1. C11b WSi₂, biaxial ε∥ = -3.6%, (001) plane: DFT (r2SCAN) (remark: doubtful: differences from other cells or methods may come from unequal k-meshes, smearings or other settings; without LO-TO splitting) highest zone-center phonon frequency 453 cm-1; vs experiment: WSi2 (I4/mmm): highest zone-centre phonon 450 cm⁻¹ (film, Raman scattering)
2. KBiNb2O6 (space group P4/mmm): SevenNet-l3i5 (machine-learned potential) (remark: without LO-TO splitting) highest zone-center phonon frequency 641 cm-1